First-principles data

1. HfSi₃C₂Ge₂ (space group P3m1), at a pressure of 4 GPa: MACE-MPA-0 (machine-learned potential) mean atomic volume 14.6 Å3/atom
2. wurtzite cadmium monosulfide: PET-MAD-S 1.6+D3(BJ) (machine-learned potential) mean atomic volume 25.0 Å3/atom; vs experimental value: volume = 25.12 Å³/atom (diffraction)
3. Sn₂Ag₃In₂ (space group C2/m): PBE+SOC mean atomic volume 23.0 Å3/atom
4. Mo₂S₃Se (space group P2₁/m), -1.2% isotropic strain within the (001) plane: LDA mean atomic volume 17.3 Å3/atom
5. BiTiSc₂O₆ (space group R3), +2.4% isotropic strain within the (11-20) plane: PBEsol mean atomic volume 12.6 Å3/atom
6. rock-salt lead monotelluride (space group Fm-3m), +2% isotropic strain within the (001) plane: WC mean atomic volume 34.6 Å3/atom; vs experimental value: unstrained PbTe (Fm-3m): volume = 29.18 Å³/atom (diffraction)
7. lithium hexafluoroarsenate(V) (LiAsF₆) (space group R-3), +1.6% isotropic strain within the (0001) plane: PET-MAD-S 1.6 (machine-learned potential) mean atomic volume 11.8 Å3/atom
8. Cd₂CaAs₂ (space group P-3m1), -1.5% isotropic strain within the (0001) plane: MACE-MPA-0 (machine-learned potential) mean atomic volume 24.4 Å3/atom; vs experimental value: unstrained Cd2CaAs2 (P-3m1): volume = 23.99 Å³/atom (diffraction)
9. fcc elemental rhodium, at a pressure of 10 GPa: PBEsol mean atomic volume 13.1 Å3/atom; vs experimental value: Rh (Fm-3m) at ambient pressure: volume = 13.75 Å³/atom (diffraction)
10. indium mononitride (InN) (space group P6₃/mmc): LDA mean atomic volume 12.6 Å3/atom; vs experimental value: InN (P63mc): volume = 15.39 Å³/atom (diffraction)
11. CuSn₃O₄ (space group R3m), at a pressure of 1 GPa: rev-vdW-DF2 mean atomic volume 16.5 Å3/atom
12. InLa₂ (space group P6₃/mmc), +2% isotropic strain within the (0001) plane: PBEsol mean atomic volume 31.8 Å3/atom